DFT results

VSe<sub>2</sub>, 2D slab, in the VS<sub>2</sub> lattice
functional: r²SCAN
remark: without LO-TO splitting
highest zone-center phonon frequency: 394 cm-1

InYTe<sub>2</sub>Cl<sub>2</sub>, 2D slab, biaxial strain ε<sub>∥</sub> = +1.2%
functional: GGA-PBE
mean distance to the nearest neighbour: 2.688 Å
height between the outermost atoms: 3.484 Å
shortest distance from Y to its first shell of neighbours: 2.667 Å
longest distance from Y to its first shell of neighbours: 3.183 Å

GaAg<sub>2</sub>Li (Fm-3m, cubic), in the LiAg<sub>2</sub>Al lattice
functional: rSCAN
density of states within about 0.2 eV of the Fermi level: 0.259 states/eV per atom
mean Fermi velocity: 12.73 10⁵ m/s

SnC (Pnnm)
functional: revPBE+D3(BJ)
volume: 16.4 Å³/atom

TaSiC<sub>2</sub> (P6<sub>3</sub>mc, hexagonal)
functional: MACE-MPA-0 (machine-learned potential)
remark: without LO-TO splitting
highest zone-center phonon frequency: 611 cm-1

Co<sub>2</sub>HfSi<sub>2</sub> (I4/mmm, tetragonal)
functional: r²SCAN
remark: doubtful: it includes the strain energy of another functional's geometry
formation energy: -0.71 eV/atom

Zn<sub>2</sub>CdMgTe<sub>4</sub> (Pm, monoclinic)
functional: GGA-PBE
shortest distance from Zn to its first shell of neighbours: 2.676 Å
longest distance from Zn to its first shell of neighbours: 2.707 Å

Hg<sub>3</sub>BeO<sub>4</sub> (I-42m, tetragonal)
functional: WC
calculated band gap: 0.00 eV

Co<sub>3</sub>IrSi<sub>8</sub> (R-3m, rhombohedral), under 4 GPa
functional: GFN1-xTB (tight binding)
volume: 14.1 Å³/atom

GaLu<sub>3</sub>N<sub>4</sub> (Pm-3m, cubic)
functional: HSE
calculated band gap: 0.00 eV

Al4P2AsSb (Pmm2), -2% uniaxial strain along [010]
functional: GFN1-xTB (tight binding)
energy relative to the unstrained cell: 2.578 meV/atom
uniaxial stress, positive in tension: -1.867 GPa

TaYO<sub>4</sub> (Cmc2<sub>1</sub>, orthorhombic), under 10 GPa
functional: GGA-PBEsol
volume: 12.0 Å³/atom
expt.: TaYO4 (P2/c) at ambient pressure: volume 12.21 Å³/atom (diffraction)

NiPdTi<sub>2</sub>Si<sub>2</sub> (P2<sub>1</sub>/m, monoclinic)
functional: PET-OMat-S (machine-learned potential)
formation energy: -0.83 eV/atom

GeSiO<sub>4</sub> (P2<sub>1</sub>/c, monoclinic)
functional: PBE+D3(BJ)-ATM
volume: 8.1 Å³/atom

AlOCl (Pmmn, orthorhombic), under uniaxial strain of -2% in the [100] direction
functional: HSE06@PBE
calculated smallest direct gap: 7.393 eV

HfSiO4 (F-43m), -1.6% biaxial strain in the (001) plane
functional: HSE06@PBE
calculated smallest direct gap: 6.352 eV

Ga<sub>2</sub>AuLi (Fm-3m, cubic), in the LiIrGa<sub>2</sub> lattice
functional: r²SCAN
density of states within about 0.2 eV of the Fermi level: 0.193 states/eV per atom
mean Fermi velocity: 11.48 10⁵ m/s
shear modulus (Hill average): 22.48 GPa
Young's modulus (Hill average): 64.43 GPa
elastic constant C11: 161.9 GPa
elastic constant C12: 159.8 GPa

Zr<sub>2</sub>Hf<sub>3</sub>N<sub>5</sub> (C2/m, monoclinic)
functional: AM05
remark: doubtful: it includes the strain energy of another functional's geometry
formation energy: -2.07 eV/atom

NiMo<sub>3</sub> (Pm-3m, cubic)
functional: GGA-PBEsol
density of states within about 0.2 eV of the Fermi level: 0.806 states/eV per atom
mean Fermi velocity: 5.407 10⁵ m/s
elastic constant C44: 147.7 GPa

NiAs-type BiRh
functional: AM05
density of states at the Fermi level: 0.610 states/eV per atom
mean Fermi velocity: 6.499 10⁵ m/s

SnSi<sub>5</sub> (C2/m, monoclinic)
functional: GFN1-xTB (tight binding)
volume: 23.4 Å³/atom

VZr<sub>2</sub>Se<sub>3</sub>Te<sub>3</sub> (P3m1, trigonal)
functional: PBE+D3(BJ)
net magnetic moment: 0.13 μB/atom

Ga<sub>2</sub>In<sub>2</sub>PAs<sub>3</sub> (Pm, monoclinic), (001) plane strained biaxially by -1.2%
functional: PET-OMat-S (machine-learned potential)
energy relative to the unstrained cell: 2.695 meV/atom
mean in-plane stress, positive in tension: -1.404 GPa

TiO<sub>2</sub>-II (Pbcn, orthorhombic)
functional: r²SCAN
calculated band gap: 3.05 eV
expt.: TiO2 (Pbcn): band gap 3.18 eV (powder, nanostructure, valence-loss EELS and UV-VIS diffuse reflectance)

Ni<sub>3</sub>Mn<sub>2</sub>CrP<sub>3</sub> (Amm2, orthorhombic)
functional: PET-OMat-S (machine-learned potential)
formation energy: -0.56 eV/atom

Pb3ZrTi2O9 (Cmmm)
functional: PBE+U
remark: doubtful
mean electron effective mass: 0.76 m_e

Sb<sub>4</sub>P<sub>3</sub>I<sub>3</sub> (Pm, monoclinic), under 3 GPa
functional: GGA-PBEsol
volume: 26.3 Å³/atom

A15 V3Ge (Pm-3n)
functional: GGA-PBE
density of states within about 0.2 eV of the Fermi level: 1.469 states/eV per atom

Y6ScInN8 (C2/m), +1.5% uniaxial strain along [001]
functional: GGA-PBE
mean electron effective mass: 0.26 m_e

W<sub>4</sub>Se<sub>5</sub>Te<sub>3</sub> (Cm, monoclinic)
functional: SevenNet-0+D3(BJ) (machine-learned potential)
lowest optical phonon at the zone centre (negative if imaginary): 14.01 cm⁻¹

PbB<sub>2</sub>GeO<sub>6</sub> (R-3, rhombohedral)
functional: r²SCAN
remark: doubtful: it includes the strain energy of another functional's geometry
formation energy: -2.16 eV/atom

Co2Pt5NiSi8 (Cm), +2% uniaxial strain along [100]
functional: GGA-PBEsol
density of states within about 0.4 eV of the Fermi level: 0.265 states/eV per atom
energy relative to the unstrained cell: 3.357 meV/atom
uniaxial stress, positive in tension: 4.067 GPa